Calculated properties

| Formula | Space group | Case | Theory | Remark | V/N [Å³ per atom] | measured |
|---|---|---|---|---|---|---|
| In | I4/mmm | - | PBEsol | - | 25 | volume 26.14 Å³/atom (diffraction) |
| ScIn2AlO6 | R3 | +1% uniaxial strain along [1-100] | PBEsol | - | 11 | - |
| cubic NbCd<sub>3</sub> | Pm-3m | - | PBEsol | - | 19 | volume 18.72 Å³/atom (diffraction) |
| orthorhombic Y<sub>3</sub>TaO<sub>7</sub> | Cmme | - | PBE | - | 13 | Y3TaO7 (C2221): volume 13.17 Å³/atom (diffraction) |
| tetragonal SnO<sub>2</sub> | P4<sub>2</sub>/nmc | - | PBEsol | doubtful | 11 | SnO2 (P42/mnm): volume 11.91 Å³/atom (diffraction) |
| CuMnO2 | P-1 | +2.4% biaxial strain in the (100) plane | PBEsol | - | 11 | unstrained CuMnO2 (C2/m): volume 11.38 Å³/atom (diffraction) |
| orthorhombic FeTeSe | Pmn2<sub>1</sub> | ε_[010] = -0.75%, uniaxial | PBE | - | 19 | - |
| SnGe | I-4m2 | - | PBEsol | - | 23 | - |